Computed values

formula & symmetry & case & theory & remark & result & experiment \\
\hline
In2Ta3Ti3 & I4mm & - & MACE-MPA-0 (machine-learned potential) & - & lowest q = 0 optical phonon frequency ν_opt (minus sign if imaginary) 74.25 cm^-1 & - \\
Mg3Se4Ta & Cmmm & - & r2SCAN-L & doubtful: it includes the strain energy of another functional's geometry & E_form -0.87 eV per atom & - \\
AtCl2I & P-1 & - & r2SCAN+D4 & - & E_form -0.38 eV per atom & - \\
S3SeZr2 & Pm & - & revPBE0 & - & theoretical lowest direct band-gap energy E_dir 2.373 eV & - \\
Ir3O6Rb & C2/m & - & HSE06 & - & theoretical energy gap 0.00 eV & - \\
Y3CuSe6 & P-1 & - & r2SCAN & - & cell volume per atom 25.3 Å³/atom & - \\
O & P42/mnm & at 6 GPa & LDA+SOC & - & maximum local spin moment 0.783 Bohr magnetons; maximum absolute local orbital moment 0.001 Bohr magnetons & - \\
KOS2V2 & P4/mmm & -0.8% biaxial strain in the (001) plane & r2SCAN & - & cell volume per atom 17.9 Å³/atom & - \\
Ta2Nb2VN5 & P-6m2 & +3% biaxial strain in the (0001) plane & PBEsol & - & density of states within about 0.2 eV of the Fermi energy 0.143 states/eV per atom; strain energy 41.90 meV per atom; mean in-plane stress σ_∥ (positive = tensile) 20.89 GPa & - \\
Nb2PtTe6 & C2/m & - & rev-vdW-DF2 & - & density of states within about 0.2 eV of the Fermi energy 0.528 states/eV per atom & - \\
Hf5ZrC2P2 & Amm2 & +3% biaxial strain in the (100) plane & r2SCAN+SOC & - & density of states within about 0.2 eV of the Fermi energy 0.378 states/eV per atom & - \\
C4H8N3O4As & P1 & - & r2SCAN+D3(BJ) & - & cell volume per atom 9.6 Å³/atom & - \\
Ta5Nb & P-3m1 & +1.5% uniaxial strain along [0001], other dimensions held & r2SCAN & - & mean NN distance 2.859 angstrom; minimum first-shell distance around Nb 2.861 angstrom; first-shell Nb bond distance (max.) 2.900 angstrom & - \\
ReTa4 & I4/m & at 5 GPa & r2SCAN & - & lattice parameter along the a axis 7.306 angstrom; c-axis length 3.175 angstrom; density ρ 17.83 g/cm^3; mean NN distance 2.748 angstrom; minimum first-shell distance around Ta 2.748 angstrom; first-shell Ta bond distance (max.) 3.338 angstrom & - \\
Ir2SSeSn2 & Pc & +2.4% biaxial strain in the (010) plane & SCAN+rVV10 & - & theoretical energy gap 0.56 eV & - \\
InNb2 & Cmcm & - & rev-vdW-DF2 & - & density of states within about 0.2 eV of the Fermi energy 0.639 states/eV per atom & - \\
ScV2 & P6/mmm & - & PBEsol+DMFT & - & maximum long-time d-shell magnetic moment in the paramagnetic phase 0.303 Bohr magnetons; max. d-shell μ_inst 1.964 Bohr magnetons; quasi-particle mass in units of the bare band mass 1.313 & - \\
FeIn5Ru4 & P4/mmm & at 10 GPa & r2SCAN & - & magnetic moment 0.25 μ_B/atom & - \\
θ-Al2Cu & I4/mcm & - & PBEsol & - & cell volume per atom 14.4 Å³/atom & volume = 14.96 Å³/atom (diffraction) \\
Ti3CrCN & Amm2 & on the lattice of Ti3MoCN & vdW-DF2 & - & density of states within about 0.2 eV of the Fermi energy 0.538 states/eV per atom; spin polarization P close to the Fermi level -7.61 %; maximum local spin moment 0.655 Bohr magnetons & - \\
Hf3Pb & Cmcm & - & SevenNet-0 (machine-learned potential) & doubtful; without LO-TO splitting & highest Γ-point phonon frequency 112 cm^-1 & - \\
LaAuO2 & Pnnm & +0.5% biaxial strain in the (010) plane & HSE06 & - & theoretical lowest direct band-gap energy E_dir 3.417 eV; strain energy 0.298 meV per atom; mean in-plane stress σ_∥ (positive = tensile) 0.765 GPa & - \\
Pb5Pt2 & R-3m & - & PBEsol & - & K_0 70 GPa & - \\
K2Pd2CoS4 & Fmmm & spins alternating (010) planes & PBEsol & - & density ρ 3.990 g/cm^3; mean NN distance 2.483 angstrom & - \\